DFT results

- orthorhombic MnVP in Pnma, #62, transition: Néel: PBE force theorem, mean field Néel point from molecular-field theory with force-theorem exchange constants 672 K
- orthorhombic GaIrTi in Pnma, #62: DFT-r2SCAN V/N 15.2 Å³/atom
- Cs2InSbCl6 in Fm-3m: r2SCAN+rVV10 V/N 33.9 Å³/atom
- SbSBr in Pnma: r2SCAN+D4 V/N 27.2 Å³/atom [measured: volume = 26.18 Å³/atom (diffraction)]
- tetragonal BaCsCl3 in I4/mcm, #140: r2SCAN0 formation energy from the elements -2.67 eV per atom
- orthorhombic LuSO5H in Pnma, #62: DFT-r2SCAN V/N 11.4 Å³/atom
- cubic Cs2LiIrC6N6 in Fm-3m, #225: DFT-HSE06 calculated E_gap 6.72 eV
- Sr2BC2N2(CN) in P21/m: DFT-r2SCAN formation energy from the elements -0.40 eV per atom
- DyAu8In in P4/m: DFT-PBE shear modulus μ 18.4 GPa, E 52 GPa
- GdPdSn in P-62m: DFT-PBE V/N 22.5 Å³/atom [measured: GdPdSn (Pnma): volume = 22.08 Å³/atom (diffraction)]
- tetragonal CoRbF4 in P4/mmm, #123: DFT-HSE06 largest local moment 3.15 μ_B, saturation magnetization 0.00 T, energy by which FM order is favored over the best competing order -118 meV per magnetic atom
- cubic potassium sulphide in Fm-3m, #225: DFT-r2SCAN density 1.80 g cm⁻³, formation energy with respect to competing phases -188 meV per atom, cohesive energy per atom 2.82 eV per atom [measured: density = 1805 kg/m³ (287 K), cohesive energy = 199.9 kcal/mol (experimental atomization energy per formula unit)]